DFT results

Compound & Symmetry & System & Functional & Result & observed \\
\hline
cubic SrZrO$_3$ & Pm$\bar{3}$m & - & PBEsol & isotropic Poisson ratio (VRH) 0.259; longitudinal sound speed in the polycrystalline material 7.386 km s⁻¹; isotropic aggregate V$_S$ 4.212 km s⁻¹; Debye temperature from elastic wave velocities 576.5 K & SrZrO3 (Pnma): Poisson's ratio = 0.25 \\
cubic Fe$_3$GaN & Pm$\bar{3}$m & - & PBEsol & isotropic Poisson ratio (VRH) 0.268; longitudinal sound speed in the polycrystalline material 7.589 km s⁻¹; isotropic aggregate V$_S$ 4.271 km s⁻¹; Debye temperature from elastic wave velocities 656.9 K & - \\
monoclinic Mg$_4$Bi$_2$BrCl & P2/m & - & PET-OMat-S (machine-learned potential) & isotropic Poisson ratio (VRH) 0.316; longitudinal sound speed in the polycrystalline material 3.361 km s⁻¹; isotropic aggregate V$_S$ 1.742 km s⁻¹; Debye temperature from elastic wave velocities 178.8 K & - \\
rocksalt KCl & Fm$\bar{3}$m & - & PBEsol+SOC & isotropic Poisson ratio (VRH) 0.272; longitudinal sound speed in the polycrystalline material 3.968 km s⁻¹; isotropic aggregate V$_S$ 2.220 km s⁻¹; Debye temperature from elastic wave velocities 235.5 K & Poisson's ratio = 0.29 (rocksalt), longitudinal speed of sound = 3.926 km/s (295 K, Voigt-Reuss-Hill average of measured elastic constants), transverse speed of sound = 2.18 km/s (sylvite), Debye temperature = 230 K (approximate) \\
cubic Li$_2$AgPd & Fm$\bar{3}$m & - & RPBE & isotropic Poisson ratio (VRH) 0.363 & - \\
cubic KBr & Fm$\bar{3}$m & lattice fixed to that of KI & PBE+D3(BJ) & isotropic Poisson ratio (VRH) 0.174; longitudinal sound speed in the polycrystalline material 2.767 km s⁻¹; isotropic aggregate V$_S$ 1.739 km s⁻¹; Debye temperature from elastic wave velocities 163.9 K & unstrained KBr (cubic, Fm-3m): Debye temperature = 174 K; unstrained KBr (rock salt, Fm-3m): longitudinal speed of sound = 3.051 km/s (single crystal, 300 K, Hill average of single-crystal constants, ultrasonic pulse), transverse speed of sound = 1.696 km/s (single crystal, 300 K, Hill average of single-crystal constants, ultrasonic pulse); unstrained KBr (rocksalt, Fm-3m): Poisson's ratio = 0.3 \\
SC16 AlAs & - & - & r²SCAN+D3(BJ) & isotropic Poisson ratio (VRH) 0.227; Vickers hardness predicted by an empirical model 7.732 GPa; longitudinal sound speed in the polycrystalline material 5.967 km s⁻¹; isotropic aggregate V$_S$ 3.548 km s⁻¹; Debye temperature from elastic wave velocities 425.3 K & AlAs (F-43m): longitudinal speed of sound = 5.7 km/s (approximate, derived from GaAs/AlAs superlattice line frequencies with elastic model, along growth axis, Raman folded acoustic phonons); AlAs (cubic, F-43m): Debye temperature = 417 K (300 K); AlAs (sphalerite, F-43m): microindentation hardness = 500 kgf/mm² (50 g load); AlAs (zincblende, F-43m): Poisson's ratio = 0.3 \\
CdSe & Fm-3m & - & PW91 & isotropic Poisson ratio (VRH) 0.295; longitudinal sound speed in the polycrystalline material 3.916 km s⁻¹; isotropic aggregate V$_S$ 2.113 km s⁻¹; Debye temperature from elastic wave velocities 244.8 K & CdSe (P63mc): Poisson's ratio = 0.37, longitudinal speed of sound = 3.86 km/s (300 K), Debye temperature = 181 K; CdSe (hexagonal, class 6mm, P63mc): transverse speed of sound = 1540 m/s (piezoelectrically stiffened shear mode v4D) \\
cubic SnC$_7$ & P$\bar{4}$3m & - & r2SCAN & isotropic Poisson ratio (VRH) 0.206; Vickers hardness predicted by an empirical model 30.57 GPa; longitudinal sound speed in the polycrystalline material 10.25 km s⁻¹; isotropic aggregate V$_S$ 6.236 km s⁻¹; Debye temperature from elastic wave velocities 1022 K & - \\
cubic TcO$_3$ & Pm$\bar{3}$m & - & LDA & isotropic Poisson ratio (VRH) 0.279; longitudinal sound speed in the polycrystalline material 9.372 km s⁻¹; isotropic aggregate V$_S$ 5.192 km s⁻¹; Debye temperature from elastic wave velocities 737.9 K & - \\
rocksalt NbN & - & - & r2SCAN & isotropic Poisson ratio (VRH) 0.330; longitudinal sound speed in the polycrystalline material 7.704 km s⁻¹; isotropic aggregate V$_S$ 3.883 km s⁻¹; Debye temperature from elastic wave velocities 587.7 K & Poisson's ratio = 0.26 (sound velocity), Debye temperature = 363 K (calorimetric, heat capacity); NbN (hexagonal epsilon-NbN, P63/mmc): longitudinal speed of sound = 8.77 km/s (ceramic, 300 K, ultrasonic interferometry), transverse speed of sound = 4.91 km/s (ceramic, 300 K, ultrasonic interferometry) \\
CsMgF3 & Pm-3m & - & PBEsol & isotropic Poisson ratio (VRH) 0.257; longitudinal sound speed in the polycrystalline material 5.105 km s⁻¹; isotropic aggregate V$_S$ 2.919 km s⁻¹; Debye temperature from elastic wave velocities 394.9 K & - \\